First-principles data

crystal; space group; theory; volume [Å³/atom]; experiment
LaCa4Te5; I4/mmm; r2SCAN+rVV10; 32; -
BiMg3Y4; R-3m; r2SCAN; 27; -
perovskite NaSbO3; Pnma; r2SCAN; 11; volume 11.21 Å³/atom (diffraction)
AgPt6Pd3; P-3m1; r2SCAN; 15; -
IrZr6N; P-1; r2SCAN; 19; -
KAtF2; R-3m; r2SCAN; 27; -
TiAl4La4SrO15; Pmma; r2SCAN; 11; -
CuPd3Mg2; P-3m1; r2SCAN; 15; -
SnZn2Ag2; P4/mbm; r2SCAN; 18; -
RuTlOCl4; C2/m; r2SCAN+rVV10; 21; -
Tl2Se2O5; P1; r2SCAN; 20; -
Ag5Cu2La5; C2/m; r2SCAN; 26; -